Simulation summary

| Crystal | Space group | Theory | Remark | Magnetic moment [μB/atom] | measured |
|---|---|---|---|---|---|
| SrZr3CS5 | Cmcm | DFT (r2SCAN) | - | 0.00 | - |
| Ru2GaInO6 | #155 | DFT (r2SCAN) | - | 0.00 | - |
| Al4Pt3Mn4 | #123 | DFT (r2SCAN) | - | 0.00 | - |
| Al6Pd3Fe2Li | #99 | DFT (r2SCAN) | - | 0.00 | - |
| Ga3Pd4Y | #146 | DFT (r2SCAN) | - | 0.00 | - |
| Sr5P2O2 | #55 | DFT (r2SCAN) | - | 0.00 | - |
| Ti3Ca4Sr4Ge5O24 | #1 | DFT (r2SCAN) | - | 0.00 | - |
| D03 Fe3Ge | - | DFT (r2SCAN) | - | 1.79 | saturation moment per atom = 1.323 μB (saturation magnetisation) |
| MoV2O8 | #12 | r²SCAN+rVV10 | - | 0.00 | - |
| LaV3SiBi | #38 | DFT (r2SCAN) | - | 0.12 | - |
| ZnAgBSe3 | #24 | r²SCAN+rVV10 | - | 0.00 | - |
| Ru2Zn2Cu3NaO12 | #201 | r²SCAN+U | - | 0.00 | - |
| ZnPdScF7 | C2221 | DFT (r2SCAN) | - | 0.00 | - |
| Cu3PdP4O14 | #2 | r²SCAN+rVV10 | - | 0.00 | - |
| Ti3B2 | #65 | DFT (r2SCAN) | the magnetic order is undecided | 0.00 | - |
| Sc2Ba3P4 | #166 | DFT (r2SCAN) | the magnetic order is undecided | 0.05 | - |
| Mo19O49 | #1 | r²SCAN+U | - | 0.00 | - |
| MgGe2Se5 | #62 | r²SCAN+rVV10 | - | 0.00 | - |
| MoVF8 | #2 | r²SCAN+U+rVV10 | the magnetic order is undecided | 0.00 | - |
| Ba2InNbO6 (barium indium niobate) | #225 | DFT (r2SCAN) | - | 0.00 | - |
| K2Ba4Hf4RuOsO18 | P2/m | DFT (r2SCAN) | - | 0.00 | - |
| CaC2As2 | #2 | DFT (r2SCAN) | - | 0.00 | - |
| Mo2WN6 | #194 | DFT (r2SCAN) | - | 0.00 | - |
| CoN (cobalt mononitride) | #216 | DFT (r2SCAN) | - | 0.00 | - |